{"formula": "wurtzite AlSb", "sg": "P63mc", "case": "-1.5% biaxial strain in the (0001) plane", "experiment": "unstrained AlSb (F-43m): density = 4.26 g/cm³ (300 K)", "xc": "DFT (PBEsol)", "lattice constant a [Å]": 4.283, "lattice constant c [Å]": 7.216, "density [g/cm³]": 4.308, "mean distance to the nearest neighbour [Å]": 2.644, "shortest distance from Sb to its first shell of neighbours [Å]": 2.644, "longest distance from Sb to its first shell of neighbours [Å]": 2.673}
{"formula": "Cu₂Pt", "sg": "Fm-3m", "case": "same cell size and shape as PtAl₂", "xc": "DFT (PBEsol)", "mean distance to the nearest neighbour [Å]": 2.553, "mean distance from the Cu site to its 4 nearest neighbours [Å]": 2.553}
{"formula": "SiSn", "sg": "R-3m", "xc": "DFT (PBEsol)", "density of states within about 0.2 eV of the Fermi level [states/eV per atom]": 0.235, "mean Fermi velocity [10⁵ m/s]": 4.621}
{"formula": "LaFeO3", "sg": "R-3c", "case": "at 8 GPa", "experiment": "LaFeO3 (Pnma) at ambient pressure: volume = 12.11 Å³/atom (diffraction)", "xc": "SevenNet-l3i5 (machine-learned potential)", "volume [Å³ per atom]": 11.8}